Cu1 O4 Sn3 [#99], under an applied pressure of 3 GPa | r2SCAN+rVV10 | unit cell dimension a: 3.778 Å | unit-cell parameter c: 8.505 Å | D_calc: 6.617 g cm⁻³ | average nearest-neighbor distance ⟨dNN⟩: 2.103 Å | shortest center-to-vertex distance in the O coordination polyhedron: 1.928 Å | d_max from O to its first coordination shell: 2.223 Å
CuAu-ordered Ga2SbAs [P-4m2], +1.6% biaxial strain in the (110) plane | DFT-PBE | unit cell dimension a: 4.244 Å | unit-cell parameter c: 6.087 Å | D_calc: 5.095 g cm⁻³ | average nearest-neighbor distance ⟨dNN⟩: 2.584 Å | shortest center-to-vertex distance in the Sb coordination polyhedron: 2.669 Å | d_max from Sb to its first coordination shell: 2.669 Å
C6 Mo1 Si2 Ti3 [#5], -2% isotropic strain within the (001) plane | DFT (r2SCAN) | unit cell dimension a: 10.04 Å | b-axis lattice constant: 4.485 Å | unit-cell parameter c: 6.666 Å | D_calc: 4.260 g cm⁻³ | average nearest-neighbor distance ⟨dNN⟩: 1.933 Å | shortest center-to-vertex distance in the Mo coordination polyhedron: 1.983 Å
Ba3 O9 Ti2 Zr1 [#25], under an applied pressure of 16 GPa | DFT (r2SCAN) | unit cell dimension a: 3.977 Å | b-axis lattice constant: 11.83 Å | unit-cell parameter c: 3.990 Å | D_calc: 6.569 g cm⁻³ | average nearest-neighbor distance ⟨dNN⟩: 2.102 Å | shortest center-to-vertex distance in the Zr coordination polyhedron: 1.989 Å
β-tin [#141], +3% isotropic strain within the (001) plane | DFT-PBE | unit cell dimension a: 6.110 Å | unit-cell parameter c: 3.167 Å | D_calc: 6.668 g cm⁻³ | average nearest-neighbor distance ⟨dNN⟩: 3.156 Å | shortest center-to-vertex distance in the Sn coordination polyhedron: 3.156 Å | d_max from Sn to its first coordination shell: 3.167 Å [expt.: unstrained Sn (β (white, tetragonal), I41/amd): density = 7.298 g/cm³; unstrained Sn (β, I41/amd): a = 5.831, c = 3.182 Å]
Bi2Fe4O9 [P21/c] | PBE+U | unit cell dimension a: 6.138 Å | b-axis lattice constant: 8.585 Å | unit-cell parameter c: 8.103 Å | β angle of the conventional unit cell: 90.20 °
nickel tungstate [#13], -2% isotropic strain within the (100) plane | DFT-PBEsol | unit cell dimension a: 4.637 Å | b-axis lattice constant: 5.513 Å | unit-cell parameter c: 4.809 Å | D_calc: 8.282 g cm⁻³ | average nearest-neighbor distance ⟨dNN⟩: 1.879 Å | shortest center-to-vertex distance in the O coordination polyhedron: 1.820 Å [expt.: NiWO4 (P2/c): a = 4.599, b = 5.661, c = 4.907 Å (powder, on the paper's own axes)]
Ag1 In1 O1 [#67], under an applied pressure of 15 GPa | DFT-PBEsol | unit cell dimension a: 6.913 Å | b-axis lattice constant: 8.560 Å | unit-cell parameter c: 3.053 Å | D_calc: 8.776 g cm⁻³ | average nearest-neighbor distance ⟨dNN⟩: 2.115 Å | mean Ag-site bond distance (CN = 2): 2.088 Å
Lu1 Re6 Sn6 [#191] | DFT-PBEsol | unit cell dimension a: 5.463 Å | unit-cell parameter c: 9.275 Å | D_calc: 13.88 g cm⁻³ | average nearest-neighbor distance ⟨dNN⟩: 2.809 Å
Ge1 O8 Si3 [#12], under an applied pressure of 2 GPa | DFT-PBEsol | unit cell dimension a: 8.462 Å | b-axis lattice constant: 5.466 Å | unit-cell parameter c: 4.243 Å | D_calc: 4.820 g cm⁻³ | average nearest-neighbor distance ⟨dNN⟩: 1.777 Å | shortest center-to-vertex distance in the O coordination polyhedron: 1.761 Å
C1 Cr1 N1 Ti1 [#8], [010] axis strained uniaxially by +1.2% | DFT-PBE | unit cell dimension a: 5.117 Å | b-axis lattice constant: 3.058 Å | unit-cell parameter c: 5.095 Å | D_calc: 5.581 g cm⁻³ | average nearest-neighbor distance ⟨dNN⟩: 2.075 Å | shortest center-to-vertex distance in the C coordination polyhedron: 2.046 Å
Ca1 O2 Zn1 [#156], -4.5% isotropic strain within the (11-20) plane | DFT (LDA) | unit cell dimension a: 3.407 Å | unit-cell parameter c: 5.133 Å | D_calc: 4.203 g cm⁻³ | average nearest-neighbor distance ⟨dNN⟩: 1.986 Å | shortest center-to-vertex distance in the Zn coordination polyhedron: 1.910 Å | d_max from Zn to its first coordination shell: 2.086 Å